Simulation summary

α-copper indium diselenide by PBE => bulk modulus B_0 53 GPa; vs measured: bulk modulus 75 GPa
hexagonal Os (osmium) [#194] by rVV10 => bulk modulus B_0 376 GPa; vs measured: bulk modulus 373 GPa (hcp, 298 K, annealed)
wurtzite BeO [P63mc] by r2SCAN0 => bulk modulus B_0 237 GPa; vs measured: bulk modulus 220 GPa (room temperature or extrapolated to static limit)
chalcopyrite zinc germanium phosphide by BLYP, under hydrostatic pressure => bulk modulus B_0 62 GPa; vs measured: bulk modulus 79 GPa (energy-dispersive x-ray diffraction in a diamond anvil cell)